Formula, Space group, Case, Functional, Remark, Result, observed
tetragonal ZrIrAl₅, "P4/mmm, No. 123", -, "r2SCAN+DMFT at 600 K with a fixed double counting, paramagnetic", -, paramagnetic DMFT band gap 0.0 eV; DMFT mass enhancement 1.01, -
Ca2(CN2)I2, C2/m, -, r2SCAN+rVV10, -, density 3.50 g cm⁻³; E_compound − E_competing phases 12 meV/atom; atomization energy per atom 4.90 eV atom⁻¹, -
LaNi4Si, Cmmm, "(201) surface, no spin", DFT (r2SCAN), -, surface energy 1.70 J/m^2, -
V2Cr2C3, C2/m, (201) surface, DFT (r2SCAN), -, WF 4.12 eV, -
hexagonal Ti₆Ga₂P, "P-62m, No. 189", -, DFT (r2SCAN), -, density 5.32 g cm⁻³; E_compound − E_competing phases -10 meV/atom; atomization energy per atom 4.85 eV atom⁻¹; DOS at the Fermi level 0.68 per eV per atom, -
rhombohedral V₂Mo₂O₁₁, "R-3m, No. 166", -, r2SCAN+U, -, E_f -1.98 eV atom⁻¹, -
orthorhombic Hg₂CdTe₂S, "Cmc2₁, No. 36", -, r2SCAN+rVV10, -, E_f -0.31 eV atom⁻¹, -
orthorhombic Mn₃Ga₂Al, "Cmmm, No. 65", -, DFT (r2SCAN), -, cell volume per atom 14.0 Å³/atom, -
cubic Li₂PtH₆, "Fm-3m, No. 225", -, DFT (r2SCAN), -, cell volume per atom 8.3 Å³/atom, -
monoclinic Hf₆N₅, "C2/m, No. 12", -, DFT (r2SCAN), -, calculated bandgap 0.00 eV, -
orthorhombic CoOF, "Pmn2₁, No. 31", -, r2SCAN+U, -, magnetic moment per atom 0.00 Bohr magnetons per atom, -
Ba6Y2Al4O15, P2/c, -, G0W0 from r2SCAN, -, "calculated direct–fundamental quasiparticle gap difference (G₀W₀, electron–hole interaction neglected) 0.00 eV", -
tetragonal Ga₂TeSe₂, "I4₁md, No. 109", -, DFT (r2SCAN), -, density 4.84 g cm⁻³; E_compound − E_competing phases -18 meV/atom; atomization energy per atom 3.22 eV atom⁻¹, -
orthorhombic KRhCd₃, "Cmmm, No. 65", -, DFT (r2SCAN), -, E_f -0.03 eV atom⁻¹, -
cubic Hg₃S₂F₂, "I2₁3, No. 199", (310) facet, r2SCAN+rVV10, may be polar, surface energy 0.69 J/m^2, -
Ag3AsS4, Pmn21, "gap: HSE06, wavelength: 589, thickness: 500", "an independent-particle absorption spectrum (r2SCAN+rVV10, shifted to HSE06's gap)", -, calculated absorption onset relative to the band gap 0.13 eV; n(589 nm) 3.10; 589 nm birefringence 0.083, -
cubic NaMgAs, "F-43m, No. 216", -, hybrid DFT (HSE06), -, calculated Eg (direct) 1.69 eV, -
hcp Fe, -, non-spin-polarized, DFT (r2SCAN), -, E_f 0.66 eV atom⁻¹, -
SrThIr4, F-43m, -, DFT (r2SCAN), -, cell volume per atom 18.8 Å³/atom, -
monoclinic Sr₃CaSi₄O₁₂, "C2, No. 5", -, DFT (r2SCAN), -, cell volume per atom 13.5 Å³/atom, -
tetragonal TiNbIr₂, "P4/mmm, No. 123", -, DFT (r2SCAN), -, density 14.19 g cm⁻³; E_compound − E_competing phases -9 meV/atom; atomization energy per atom 7.14 eV atom⁻¹; DOS at the Fermi level 0.30 per eV per atom, -
monoclinic Hg₂Ge₂AsP₃, "C2, No. 5", -, DFT (r2SCAN), -, E_f 0.00 eV atom⁻¹, -
monoclinic CuCdF₄, "P2₁/c, No. 14", -, r2SCAN+U, -, cell volume per atom 13.4 Å³/atom, "CuCdF4 (I4/mcm): volume 12.21 Å³/atom (293 K, diffraction)"
orthorhombic BaCl₂, -, -, hybrid DFT (HSE06), -, calculated bandgap 6.35 eV, -